- L10 CoPt, +1.5% isotropic strain within the (001) plane: PBEsol total magnetic moment per atom 1.1 Bohr magnetons per atom; vs experiment: unstrained CoPt (P4/mmm): net moment 1.2 μB/atom